First-principles data

tetragonal InLaSrO₄ (I4mm, no. 107); DFT-HSE06; calculated minimum vertical band gap 5.162 eV; mh* (harmonic average over directions) 0.678 m0
monoclinic ScBiSn₂Se₂S₃ (Cm, no. 8); DFT-HSE06; calculated minimum vertical band gap 0.819 eV; median photon energy hν for optical transitions 2.786 eV
CaCdPH (P63mc); DFT-HSE06; calculated minimum vertical band gap 2.326 eV
orthorhombic Sn₂Al₂AgLiSe₈ (Imm2, no. 44), under uniaxial strain of +1.5% in the [001] direction; HSE12s; calculated minimum vertical band gap 0.898 eV; median photon energy hν for optical transitions 5.352 eV
Hg5BeS3Se3 (P3m1); PBE0; calculated minimum vertical band gap 0.890 eV
trigonal TiHf₄S₄Se₆ (P3m1, no. 156); DFT-HSE06; calculated minimum vertical band gap 0.891 eV
Ge-III, ε_biax = +3% in the (100) plane, all other strains zero; DFT-HSE06; calculated minimum vertical band gap 0.736 eV; median photon energy hν for optical transitions 2.735 eV; total energy per atom referenced to zero strain 15.83 meV per atom; mean in-plane stress σ∥ (positive = tensile) 4.145 GPa
hexagonal ZnCaOTe (P6₃mc, no. 186), using the SrZnOTe cell parameters; DFT-HSE06; calculated minimum vertical band gap 2.505 eV
tetragonal YAgF₄ (P4/mmm, no. 123), using the AgSbF₄ cell parameters; DFT-PBEsol; calculated minimum vertical band gap 2.546 eV
rhombohedral GeAs₂Te₄ (R3̄m, no. 166), under uniaxial strain of -1% in the [112̄0] direction; evGW0@r2SCAN (remark: doubtful); calculated minimum vertical band gap 0.325 eV
m-HfO₂; HSE06@PBE; calculated minimum vertical band gap 5.970 eV; vs experiment: smallest direct gap = 5.61 eV (monoclinic, powder, 300 K, diffuse reflectance)
orthorhombic WS₂F₂ (Cmcm, no. 63); rev-vdW-DF2 (remark: doubtful: two programs disagree under rev-vdW-DF2); calculated minimum vertical band gap 1.349 eV